According to DFT (r2SCAN), AlV2S4 (space group I41md) has a maximum local magnetic moment of 1.97 μ_B, a volume magnetization μ_0M of 0.00 T and a lowest energy among non-FM spin configurations, referenced to FM of -47 meV per magnetic atom.
At the r2SCAN+U level, CaLa₂NiO₆ (space group Cmc2₁, no. 36) shows a maximum local magnetic moment of 1.84 μ_B and a volume magnetization μ_0M of 0.15 T.
At the r2SCAN+rVV10 level, MnRhTe (space group F-43m, no. 216) shows a maximum local magnetic moment of 4.03 μ_B, a volume magnetization μ_0M of 0.84 T and an absolute spin polarisation at the Fermi level of 66 %.
At the r2SCAN+rVV10 level, RbCoMn₃O₈ (space group R-3m, no. 166) (remark: the magnetic order is undecided) shows a maximum local magnetic moment of 2.54 μ_B, a volume magnetization μ_0M of 0.56 T and a lowest energy among non-FM spin configurations, referenced to FM of 0.0 meV per magnetic atom.
According to r2SCAN+U, Li3CrO4 (space group P-43m) has a maximum local magnetic moment of 0.74 μ_B, a volume magnetization μ_0M of 0.00 T and a lowest energy among non-FM spin configurations, referenced to FM of -1 meV per magnetic atom.
At the r2SCAN+rVV10 level, Cs2CrP2 (space group P-1) shows a maximum local magnetic moment of 1.87 μ_B, a volume magnetization μ_0M of 0.00 T and a lowest energy among non-FM spin configurations, referenced to FM of -22 meV per magnetic atom.
At the r2SCAN+U+rVV10 level, CoTeO4 (space group I41md) shows a maximum local magnetic moment of 2.57 μ_B, a volume magnetization μ_0M of 0.00 T, an absolute spin polarisation at the Fermi level of 0.0 % and a lowest energy among non-FM spin configurations, referenced to FM of -13 meV per magnetic atom.
At the r2SCAN+U level, SrCdFe₂O₅ (space group Cc, no. 9) shows a maximum local magnetic moment of 3.88 μ_B, a volume magnetization μ_0M of 0.00 T and a lowest energy among non-FM spin configurations, referenced to FM of -226 meV per magnetic atom.
According to DFT (r2SCAN), Ba2FeSbO6 (space group P3m1) has a maximum local magnetic moment of 3.85 μ_B, a volume magnetization μ_0M of 0.00 T and a lowest energy among non-FM spin configurations, referenced to FM of -34 meV per magnetic atom.
According to DFT (r2SCAN), hexagonal cobaltous sulfide has a maximum local magnetic moment of 1.31 μ_B, a volume magnetization μ_0M of 0.00 T, an absolute spin polarisation at the Fermi level of 0.0 % and a lowest energy among non-FM spin configurations, referenced to FM of -28 meV per magnetic atom.
According to DFT (PBE), Cs4FeO4 (space group P42/n) has a maximum local magnetic moment of 2.67 μ_B, a volume magnetization μ_0M of 0.00 T and a lowest energy among non-FM spin configurations, referenced to FM of -3 meV per magnetic atom.
At the DFT (r2SCAN) level, LiMgNbVO4 (space group Pnma) shows a maximum local magnetic moment of 1.93 μ_B, a volume magnetization μ_0M of 0.00 T, an absolute spin polarisation at the Fermi level of 0.0 % and a lowest energy among non-FM spin configurations, referenced to FM of -327.7 meV per magnetic atom.
At the DFT (r2SCAN) level, lithium nitridoferrate(II) (Li₄FeN₂) (space group Immm, no. 71) shows a maximum local magnetic moment of 2.17 μ_B, a volume magnetization μ_0M of 0.34 T, an absolute spin polarisation at the Fermi level of 75 % and a lowest energy among non-FM spin configurations, referenced to FM of 20 meV per magnetic atom.
At the r2SCAN+U level, FeScAs₂O₈ (space group P2/m, no. 10) shows a maximum local magnetic moment of 3.98 μ_B, a volume magnetization μ_0M of 0.00 T and a lowest energy among non-FM spin configurations, referenced to FM of -9.1 meV per magnetic atom.
According to r2SCAN+U, MgNiFe₄O₈ (space group R3m, no. 160) has a maximum local magnetic moment of 3.97 μ_B, a volume magnetization μ_0M of 0.94 T and a lowest energy among non-FM spin configurations, referenced to FM of -121 meV per magnetic atom. Experimentally, MgNiFe4O8 (alloy, Fd-3m) has a saturation moment per atom of 0.2132 μB (nanostructure, 5 K, SQUID saturation magnetization).
According to DFT (r2SCAN), WMn₂Co₄Si (space group P4/mmm, no. 123) has a maximum local magnetic moment of 3.36 μ_B, a volume magnetization μ_0M of 1.45 T, an absolute spin polarisation at the Fermi level of 88 % and a lowest energy among non-FM spin configurations, referenced to FM of 129 meV per magnetic atom.
At the DFT (r2SCAN) level, TaCoOsGe (space group F-43m) shows a maximum local magnetic moment of 1.68 μ_B, a volume magnetization μ_0M of 0.41 T and a lowest energy among non-FM spin configurations, referenced to FM of 51 meV per magnetic atom.
At the DFT (r2SCAN) level, Ba2FeO4 (space group C2/m) shows a maximum local magnetic moment of 2.88 μ_B, a volume magnetization μ_0M of 0.00 T and a lowest energy among non-FM spin configurations, referenced to FM of -9.8 meV per magnetic atom.
At the r2SCAN+U level, NbVF₆ (space group I4/mmm, no. 139) shows a maximum local magnetic moment of 2.19 μ_B, a volume magnetization μ_0M of 0.00 T and a lowest energy among non-FM spin configurations, referenced to FM of -29 meV per magnetic atom.
According to r2SCAN+U, LiFeF₄ (space group P2/c, no. 13) has a maximum local magnetic moment of 4.01 μ_B, a volume magnetization μ_0M of 0.00 T and a lowest energy among non-FM spin configurations, referenced to FM of -11 meV per magnetic atom.
At the DFT (r2SCAN) level, Ag₂RuO₂(AsO₄) (space group C2/m, no. 12) shows a maximum local magnetic moment of 1.12 μ_B and a volume magnetization μ_0M of 0.00 T.
According to hybrid DFT (HSE06), FeOsO₄ (space group I4₁md, no. 109) has a maximum local magnetic moment of 3.97 μ_B, a volume magnetization μ_0M of 0.00 T and a lowest energy among non-FM spin configurations, referenced to FM of -82 meV per magnetic atom.
At the r2SCAN+U level, Li2FeO3 (space group Fdd2) shows a maximum local magnetic moment of 3.94 μ_B, a volume magnetization μ_0M of 0.00 T and a lowest energy among non-FM spin configurations, referenced to FM of -8.5 meV per magnetic atom.
According to DFT (r2SCAN), LuMn₆Sn₆ (space group P6/mmm, no. 191) has a maximum local magnetic moment of 3.61 μ_B, a volume magnetization μ_0M of 0.00 T, an absolute spin polarisation at the Fermi level of 0.0 % and a lowest energy among non-FM spin configurations, referenced to FM of -8 meV per magnetic atom. When it is measured, the ordered moment is 2.15 μB (for Mn, roughly, at 2 K, by neutron diffraction).